Calculated properties

TiPt₅Au₃ in Imm2, no. 44
functional: HSE06
formation energy per atom: -0.37 eV/atom

PdAu6In2 in C2/m
functional: optB88-vdW
DOS near EF (about ±0.2 eV): 0.290 states/eV per atom

TaV₂W₃ in P4/mmm, no. 123
functional: SevenNet-l3i5 (machine-learned potential)
K0: 252 GPa

ordered Al₀.₅Ga₀.₅O in Imm2, no. 44
functional: r2SCAN
atomic volume: 13.1 Å³/atom

A15 Nb₃Au, Ge dopant on an Au site (GeAu), on 1 of 8 sublattice sites
functional: GAM
DOS near EF (about ±0.4 eV): 1.158 states/eV per atom

CuTa2Sb3 in P-4m2
functional: mBEEF
atomic volume: 19.0 Å³/atom

ordered HfTa₀.₅Nb₀.₅O₄ in Cmm2, no. 35, (010)-oriented surface, slab thickness = 10.2 Å
functional: PBEsol
remark: doubtful: a label or description may not fit the structure that was computed
surface energy: 0.96 J/m^2

TiV₂Mn in Immm, no. 71, (100)-oriented surface, slab thickness = 4.4 Å
functional: PBEsol
remark: doubtful
average nearest-neighbor distance ⟨dNN⟩: 2.443 angstrom
slab thickness between the outermost nuclei: 2.904 angstrom
shortest interatomic contact: 2.383 angstrom

L12 CrPt₃, Ge dopant on a Pt site (GePt), Ge doping level: 4.17%
functional: PBEsol+DMFT
maximum dynamically screened moment of a d shell in the paramagnetic state: 3.490 μB
max. d-shell μ_inst: 3.739 μB

Nb3In in Pm-3n, Au substituting for Nb, 1 in 24
functional: MACE-MPA-0 (machine-learned potential)
substitution energy E_sub: 0.12 eV

MgZnSSe in P63mc, neutral Mg-on-Zn antisite, 32-atom cell, from the pure elements
functional: PET-OMat-S (machine-learned potential)
formation energy E_f: -1.05 eV

ordered ZnGeAs₀.₅Sb₁.₅ in C2, no. 5
functional: PET-OMat-S (machine-learned potential)
K0: 46 GPa

MoMnIr₂ in P4/mmm, no. 123, neutral interstitial N atom (Nᵢ), simulation box of 32 atoms
functional: PBEsol
DOS near EF (about ±0.4 eV): 0.696 states/eV per atom
electron spin polarization in an energy window around EF: -8.32 %
highest spin moment of any atom: 1.618 μB

monoclinic dibarium titanate
functional: r2SCAN+rVV10
remark: doubtful: it includes the strain energy of another functional's geometry
formation energy per atom: -3.34 eV/atom
lab value: formation enthalpy -538 kcal/mol (298 K)

L12 YTl₃, (111)-oriented surface, slab thickness = 8.1 Å
functional: HSE06
computed energy gap: 0.00 eV
lab value: bulk YTl3 (L1_2, Pm-3m): band gap 0 eV (a metal, no gap)

Pd₂AuAgSn₄ in P-3m1, no. 164
functional: GAM
DOS near EF (about ±0.2 eV): 0.365 states/eV per atom

Au₇Al₅ in C2/m, no. 12, Si dopant on an Al site (SiAl) (12-fold site), on 1 of 15 sublattice sites
functional: r2SCAN
DOS near EF (about ±0.4 eV): 0.261 states/eV per atom

Al₂SiO₅ in Cmcm, no. 63
functional: DD-r2SCANH
computed energy gap: 9.73 eV
lab value: Al2SiO5 (Pnma): band gap 9.1 eV (single crystal, XPS valence edge plus core-level electron energy loss onset)

Pt₃SeS₅ in Cm, no. 8
functional: LDA
computed energy gap: 0.44 eV

BaPd2S4 in P21/m, Bi substituting for S (next to 1 S), 1 in 16
functional: r2SCAN
total magnetic moment per cell: 1 μB
highest spin moment of any atom: 0.256 μB

ordered GeS₀.₃₇₅Se₀.₆₂₅ in Pm, no. 6, As dopant on a S site (AsS) (site 2 of 3), on 1 of 6 sublattice sites
functional: r2SCAN+rVV10
cell parameter a: 4.384 angstrom
cell length b: 3.758 angstrom
lattice parameter c: 21.89 angstrom
⟨d⟩ from the doped site to its 3 NNs: 2.630 angstrom
volumetric strain based on volume per atom: -0.567 %

Zr₅C₂N₃ in I4/mmm, no. 139, (110)-oriented surface, slab thickness = 9.2 Å
functional: SOGGA
remark: doubtful: it includes the strain energy of another functional's geometry
surface energy: 1.70 J/m^2

Sr₂CdO₃ in Immm, no. 71
functional: MACE-MPA-0 (machine-learned potential)
atomic volume: 16.9 Å³/atom

Cd2HgZn3Se6 in P3m1
functional: PET-OMat-S (machine-learned potential)
second-order elastic constant C44: 16.73 GPa
Poisson's ratio from the Hill-averaged bulk and shear moduli: 0.326